crystal; symmetry; system; measured; functional; remark; bulk modulus K [GPa]
Zr2SnC MAX phase; P63/mmc; -; -; revPBE+D3; -; 143
cubic perovskite barium metatitanate; -; -; bulk modulus = 200 GPa (cubic perovskite); revPBE+D3; -; 167
fcc calcium metal; Fm3̄m; -; bulk modulus = 17.6 GPa; BLYP; -; 15
3C-carborundum; -; -; bulk modulus = 224 GPa (β (cubic)); LAK; -; 221
Nb₂CAs MAX phase; P6₃/mmc; -; bulk modulus = 224 GPa (MAX phase); vdW-DF3-opt2; -; 214
Bi1 Mn2 O5; Pbam; -; bulk modulus = 138 GPa (synchrotron powder XRD in diamond anvil cell); B3LYP; -; 128
rock-salt sodium iodide; -; -; bulk modulus = 16.1 GPa (295 K, average of room-temperature measurements in Landolt-Börnstein); DFT (LDA); -; 21
antifluorite dimagnesium stannide; Fm3̄m; -; bulk modulus = 41.3 GPa (single crystal, from measured single-crystal elastic constants); HSE06+D3; -; 51
cubic strontium difluoride; Fm3̄m; -; bulk modulus = 74 GPa; revTPSS; -; 67
nantokite (copper monochloride); -; -; bulk modulus = 38.1 GPa (powder, high-pressure neutron diffraction); DFT-PBE; -; 49
rhombohedral elemental antimony; -; -; bulk modulus = 38.3 GPa (298 K, isothermal); HSE06+D3, Reuss's bound, as under hydrostatic pressure; -; 48
NaCl-type cerium monosulfide; -; -; bulk modulus = 82 GPa; optB86b-vdW; -; 94
CuSe3Br; Pmna; -; -; optB86b-vdW; -; 23
As1 Ce1 Rh1; Pnma; -; bulk modulus = 70 GPa (250 K, synchrotron powder XRD in a diamond anvil cell to 2.5 GPa); r²SCAN+rVV10, Reuss's bound, as under hydrostatic pressure; -; 93
rubidium tetrachlorocuprate(II) (Rb₂CuCl₄); Cmce; -; -; r²SCAN0; -; 19
manganese bismuth telluride (Bi₂MnTe₄); R3̄m; -; -; revPBE+D3; D3 may have made this false; 44
galena (lead monosulfide); -; -; bulk modulus = 52.9 GPa; BLYP; -; 46
zircon-type holmium vanadate; -; -; bulk modulus = 143 GPa (powder, high-pressure X-ray diffraction in argon); PBE+D3; -; 139
cobaltous carbonate (CoCO₃); R3̄c; -; bulk modulus = 125 GPa; rVV10; -; 127
barium magnesium tetrafluoride (BaMgF₄); Cmc2₁; -; bulk modulus = 60.65 GPa (orthorhombic, 293 K, adiabatic, Hill average of measured single-crystal constants, ultrasonic pulse); HSE06+D3, Reuss's bound, as under hydrostatic pressure; -; 59
rock-salt LaS; Fm-3m; -; bulk modulus = 89 GPa; vdW-DF3-opt2; -; 87
delafossite copper(I) chromite; -; -; bulk modulus = 156 GPa (delafossite, rhombohedral, powder, high-pressure XRD); AM05, Reuss's bound, as under hydrostatic pressure; -; 124
rock-salt rubidium chloride; -; -; bulk modulus = 15.6 GPa (ultrasonic); DFT-r2SCAN; -; 17
rhodium triantimonide (RhSb₃); Im3̄; -; bulk modulus = 95 GPa (skutterudite); optB86b-vdW; -; 93
ilmenite magnesium titanium trioxide; -; -; bulk modulus = 161 GPa (single crystal, high-pressure single-crystal X-ray diffraction); PBE+D3, under hydrostatic pressure; -; 168
wurtzite CdS; P63mc; -; bulk modulus = 64.3 GPa; r²SCAN+D3; -; 63
rutile TiO2; P42/mnm; -; bulk modulus = 213.6 GPa (rutile, single crystal, 298 K, isothermal, ultrasonic); r²SCAN+D4; -; 238
calcite-type manganous carbonate; -; -; bulk modulus = 107 GPa (calcite structure, powder, 300 K, high-pressure energy-dispersive XRD); r²SCAN0, Reuss's bound, as under hydrostatic pressure; -; 112
2H-MoSe2; P63/mmc; -; bulk modulus = 45.7 GPa (2H, high-pressure X-ray diffraction); DFT-PBE; -; 21
211 MAX phase vanadium aluminium carbide; -; -; bulk modulus = 201 GPa (powder, synchrotron X-ray diffraction in diamond-anvil cell); DFT-PBE; -; 172
chalcopyrite CGSe; I4̄2d; -; bulk modulus = 71 GPa (chalcopyrite); r²SCANh; -; 71
monoclinic lanthanum(III) phosphate; -; single point on the r2SCAN geometry; bulk modulus = 99 GPa (monazite); RPA; -; 126